formula; symmetry; system; functional; remark; result; observed
TaCu; P4/nmm; -; r2SCAN meta-GGA; -; average volume per atom 15 Å³ per atom; -
NbSn₃S₂Se₆; P2/m; -1.5% axial strain in the [001] direction; rev-vdW-DF2; -; average volume per atom 25 Å³ per atom; -
ordered TiSi₀.₇₅Ge₀.₂₅; P2/m; +4.5% axial strain in the [100] direction; DFT-LDA; -; density of states within about 0.2 eV of the Fermi energy 0.619 states/eV per atom; -
ordered MnNi₂Si₀.₅Ge₀.₅; P4/mmm; -; MS0; doubtful: it includes the strain energy of another functional's geometry; formation energy per atom -0.4 eV atom⁻¹; -
Al₃Ga₄N₄P₃; Imm2; -; DFT (PBEsol); -; density of states within about 0.4 eV of the Fermi energy 0.081 states/eV per atom; -
AgNaIn₂Te₄; I4̄; -; PET-OMat-S+D3(BJ) (machine-learned potential); -; average volume per atom 35 Å³ per atom; -
Sc₃AuO₆; P1̄; -; HSE06 hybrid DFT; -; computed lowest direct band-gap energy E_dir 3.641 eV; -
IrCo₂Cu₂Al; Imm2; -; DFT-LDA; -; magnetic moment per atom 0.4 μ_B/atom; -
Sc4CAs2; I4/mmm; -; r2SCAN meta-GGA; -; "elastic stiffness c33 220.9 GPa; elastic stiffness c44 38.67 GPa; ν_VRH 0.256; isotropic aggregate VP 6.299 km s⁻¹; vt (polycrystal) 3.606 km s⁻¹; elastic Debye temperature θD 449.6 K"; -
Sr₂ScAuO₆; Fm3̄m; -; vdW-DF; doubtful: it includes the strain energy of another functional's geometry; formation energy per atom -2.3 eV atom⁻¹; -
Cd₃Be₂Te₅; Imm2; -; DFT (PBEsol); -; effective mass of electrons 0.12 m_e; -
Fe4Co2PdNi3; Amm2; -; PET-OMat-S (machine-learned potential); -; lowest q = 0 optical phonon frequency ν_opt (minus sign if imaginary) 108.0 cm^-1; -
Al₂Cu; I4/mmm; -; PET-OMAD-S (machine-learned potential); -; average volume per atom 14 Å³ per atom; Al2Cu (I4/mcm): volume = 14.96 Å³/atom (diffraction)
Ni₃Ga; I4/mmm; -; r2SCAN meta-GGA; -; "density of states within about 0.2 eV of the Fermi energy 1.304 states/eV per atom; average vF 1.822 10⁵ m/s; modulus of rigidity (Hill average) 69.91 GPa; Young's modulus (Voigt–Reuss–Hill average) 188.4 GPa; elastic stiffness c11 281.3 GPa; elastic stiffness c12 139.7 GPa"; -
MoN; P6₃/mmc; biaxially strained by -1% in the (112̄0) plane; DFT (PBEsol); -; computed bandgap energy 0.0 eV; unstrained MoN (hexagonal, ordered, P63mc): band gap = 0 eV (a metal, no gap)
Pt₅Al₃; Cmmm; -; r2SCAN meta-GGA; -; density of states within about 0.2 eV of the Fermi energy 0.292 states/eV per atom; -